DFT results

| formula | space group | system | functional | remark | result | measured |
|---|---|---|---|---|---|---|
| ZrPtGa2 | Cmcm | - | LDA | - | density of states within about 0.4 eV of the Fermi level 0.423 states/eV per atom | - |
| orthorhombic Mo3NbTi2 | Amm2 | - | PET-OMAD-S (machine-learned potential) | without LO-TO splitting | highest zone-center phonon 269 cm-1 | - |
| monoclinic AlAsGaIn2P3 | Cm | (010) plane strained biaxially by -0.5% | r²SCAN | - | energy relative to the unstrained cell 0.567 meV/atom; mean in-plane stress, positive in tension -0.775 GPa | - |
| monoclinic Br6Ge2Pb | C2/m | - | PET-MAD-S 1.6 (machine-learned potential) | - | shear modulus (Hill average) 2.22 GPa; Young's modulus (Hill average) 5.41 GPa; Poisson's ratio (Hill average) 0.220; longitudinal speed of sound in a polycrystal 1.372 km/s; transverse speed of sound in a polycrystal 0.823 km/s; elastic Debye temperature 75.17 K | - |
| monoclinic MoSi2Ta2Zr | Cm | - | r²SCAN | - | density of states within about 0.2 eV of the Fermi level 0.561 states/eV per atom; Drude plasma energy (mean over directions) 2.888 eV; resistivity times mean free path, ρλ (mean over directions) 21.80 10⁻¹⁶ Ω m² | - |
| trigonal Cu2Ga2Ge | P-3m1 | in the unit cell of Rh2Ga2Ge | HISS | - | calculated band gap 0.00 eV | - |
| LuGaAl2Se6 | R3m | - | HSE06 | - | calculated band gap 1.40 eV | - |
| chalcopyrite silver aluminum telluride | - | - | PET-MAD-S 1.6 (machine-learned potential) | - | volume 30.7 Å³/atom | volume 29.31 Å³/atom (diffraction) |
| monoclinic CdHgSeTe3Zn2 | Cm | - | HSE06 | - | highest zone-centre vibration of the computed cell 189.9 cm⁻¹; energy of mixing from CdHgZn2Te4 and CdHgZn2Se4 in the Cm structure 10.46 meV/atom | - |
| Fe4Sn3 | I4/mmm | - | MS-PBEl | - | magnetic moment 1.47 μB/atom | - |
| rhombohedral AuCMo2 | R3m | - | HSE12s | - | density of states within about 0.2 eV of the Fermi level 0.627 states/eV per atom; mean Fermi velocity 3.694 10⁵ m/s | - |
| orthorhombic Mo2NbRh | Ama2 | - | GGA-PBEsol | - | bulk modulus 258 GPa | - |